First-principles data

lanthanum iron aluminum oxide La2FeAlO6 [P4/mmm]; LDA; density 7.244 g/cm³; mean distance to the nearest neighbour 2.019 Å; lattice constant a 5.304 Å; lattice constant c 3.721 Å; mean distance from the Fe site to its 6 nearest neighbours 1.877 Å
Sc5Al2N7 [C2/m]; GGA-PBEsol; density 4.286 g/cm³; mean distance to the nearest neighbour 2.143 Å; lattice constant a 13.56 Å; lattice constant b 3.082 Å; lattice constant c 7.556 Å; β of the conventional cell 112.4 °
In4P3N [P-43m], biaxial ε∥ = -0.8%, (001) plane; GGA-PBE; density 5.034 g/cm³; mean distance to the nearest neighbour 2.375 Å; shortest distance from In to its first shell of neighbours 2.268 Å; longest distance from In to its first shell of neighbours 2.552 Å; strain normal to the (001) plane 0.881 %
indium aluminum gallium oxide In3Al2GaO9 [P-3m1]; GGA-PBE; density 6.262 g/cm³; mean distance to the nearest neighbour 1.980 Å; lattice constant a 5.305 Å; lattice constant c 6.661 Å; mean distance from the In site to its 12 nearest neighbours 2.675 Å
MgW2 intermetallic [Fd-3m]; GGA-PBE; density 11.86 g/cm³; mean distance to the nearest neighbour 2.842 Å; lattice constant a 7.600 Å; mean distance from the W site to its 6 nearest neighbours 2.687 Å
antiperovskite Co3InN, alternating spin-up and spin-down (111) planes; GGA-PBEsol; density 9.377 g/cm³; mean distance to the nearest neighbour 2.047 Å
trirutile-type lithium hexafluoromolybdate(IV) [P4_2/mnm]; GGA-PBEsol; density 3.721 g/cm³; mean distance to the nearest neighbour 1.969 Å; lattice constant a 4.659 Å; lattice constant c 9.204 Å; mean distance from the Mo site to its 6 nearest neighbours 1.961 Å [experiment: a = 4.686, c = 9.191 Å (diffraction)]
Cu3Sn intermetallic [P-6m2]; LDA; density 8.872 g/cm³; mean distance to the nearest neighbour 2.510 Å; lattice constant a 2.926 Å; lattice constant c 7.806 Å; mean distance from the Cu site to its 12 nearest neighbours 2.731 Å [experiment: Cu3Sn (phase not stated): density = 8.9 g/cm³ (298 K)]
B20 cobalt monogermanide [P2_13]; r²SCAN; density 8.777 g/cm³; mean distance to the nearest neighbour 2.372 Å; lattice constant a 4.635 Å; mean distance from the Ge site to its 13 nearest neighbours 2.666 Å [experiment: a = 4.637 Å (FeSi type (B20)); CoGe (Ni3Sn4 type, C2/m): density = 8.24 g/cm³ (pycnometric)]
Cr3Si-type Nb3Si; GGA-PBE; density 7.625 g/cm³; mean distance to the nearest neighbour 2.632 Å; lattice constant a 5.112 Å; mean distance from the Nb site to its 14 nearest neighbours 2.971 Å [experiment: a = 5.091 Å (A15); Nb3Si (Ti3P type, P42/n): density = 7.53 g/cm³]
scandium lutetium aluminum oxide ScLuAl2O6 [P-3m1]; GGA-PBEsol; density 5.733 g/cm³; mean distance to the nearest neighbour 1.918 Å; lattice constant a 3.287 Å; lattice constant c 11.45 Å; mean distance from the Lu site to its 6 nearest neighbours 2.172 Å
GeSb2Se4 [I-4m2]; r²SCAN; density 5.741 g/cm³; mean distance to the nearest neighbour 2.818 Å; lattice constant a 5.698 Å; lattice constant c 11.26 Å; mean distance from the Se site to its first shell of neighbours 2.841 Å
zirconium aluminum germanide Zr4AlGe [P-6m2]; GGA-PBEsol; density 6.622 g/cm³; mean distance to the nearest neighbour 2.817 Å; lattice constant a 4.839 Å; lattice constant c 5.744 Å; mean distance from the Ge site to its 11 nearest neighbours 2.996 Å
Al3P2As [P3m1]; LDA; density 2.883 g/cm³; mean distance to the nearest neighbour 2.370 Å; lattice constant a 3.896 Å; lattice constant c 9.542 Å; mean distance from the Al site to its 4 nearest neighbours 2.386 Å
KYAlTaO6 [P4mm]; GGA-PBE; density 5.968 g/cm³; mean distance to the nearest neighbour 2.072 Å; lattice constant a 3.930 Å; lattice constant c 7.781 Å; mean distance from the Y site to its 4 nearest neighbours 2.361 Å
Ta [I4/mmm]; GGA-PBE; density 16.12 g/cm³; mean distance to the nearest neighbour 2.798 Å; lattice constant a 2.798 Å; lattice constant c 4.760 Å; mean distance from the Ta site to its 12 nearest neighbours 2.996 Å [experiment: Ta (Im-3m): density = 16600 kg/m³ (at STP)]
ordered Cd0.5Zn0.5Se [P3m1]; GGA-PBEsol; density 5.541 g/cm³; mean distance to the nearest neighbour 2.491 Å; lattice constant a 4.124 Å; lattice constant c 6.831 Å; shortest distance from Cd to another atom 2.594 Å
C5SiN8 [I-4]; GGA-PBE; density 3.150 g/cm³; mean distance to the nearest neighbour 1.382 Å; lattice constant a 6.220 Å; lattice constant c 5.456 Å; mean distance from the C site to its 4 nearest neighbours 1.602 Å
molybdenum niobium nitride MoNbN2 [P-6m2]; GGA-PBE; density 8.677 g/cm³; mean distance to the nearest neighbour 2.183 Å; lattice constant a 2.954 Å; lattice constant c 5.491 Å; mean distance from the Mo site to its 6 nearest neighbours 2.176 Å
iron platinum boride FePtB [Fmmm]; GGA-PBE; density 13.09 g/cm³; mean distance to the nearest neighbour 2.290 Å; lattice constant a 4.607 Å; lattice constant b 7.308 Å; lattice constant c 7.889 Å; mean distance from the Pt site to its 15 nearest neighbours 2.667 Å
YScAl2O6 [I-42m]; GGA-PBE; density 4.734 g/cm³; mean distance to the nearest neighbour 1.953 Å; lattice constant a 5.206 Å; lattice constant c 7.348 Å
BiBr3 [P-31m]; PBE+D3(BJ); density 5.269 g/cm³; mean distance to the nearest neighbour 2.889 Å; lattice constant a 7.135 Å; lattice constant c 6.415 Å; mean distance from the Br site to its 2 nearest neighbours 2.889 Å [experiment: BiBr3 (P21/c): density = 5720 kg/m³ (298 K)]
L11 CuNi [R-3m]; GGA-PBEsol; density 9.373 g/cm³; mean distance to the nearest neighbour 2.476 Å; lattice constant a 2.476 Å; lattice constant c 12.24 Å; mean distance from the Cu site to its 12 nearest neighbours 2.483 Å
SnReS2Se2 [P3m1]; PBE+D3(BJ); density 7.044 g/cm³; mean distance to the nearest neighbour 2.558 Å; lattice constant a 3.474 Å; lattice constant c 23.78 Å; mean distance from the Sn site to its 6 nearest neighbours 2.680 Å